r2SCAN run on tetragonal Ti₄Cr (I4/m, no. 87), under biaxial strain of +3% in the (001) plane finished: volume = 16.6 Å3/atom
r2SCAN+rVV10 run on orthorhombic ScZr₄Mg (Cmmm, no. 65) finished: volume = 23.1 Å3/atom
r2SCAN run on KSrSb (P4/nmm) finished: volume = 44.3 Å3/atom
PBEsol run on tetragonal Cu₂ZnPbSe₄ (I4̄, no. 82), under an applied pressure of 2 GPa finished: volume = 22.7 Å3/atom
PBEsol run on cubic elemental potassium (Im3̄m, no. 229), under biaxial strain of +1% in the (001) plane finished: volume = 71.3 Å3/atom; vs lab value: unstrained K (Im-3m): volume 71.77 Å³/atom (66 K, diffraction)
r2SCAN run on monoclinic Si₃CO₈ (C2, no. 5) finished: volume = 11.6 Å3/atom
PET-OMat-S (machine-learned potential) run on rhombohedral CdCo₃O₄ (R3̄m, no. 166) (remark: not the ground state) finished: volume = 10.8 Å3/atom
PBEsol run on monoclinic La₃YO₆ (Cm, no. 8) finished: volume = 15.3 Å3/atom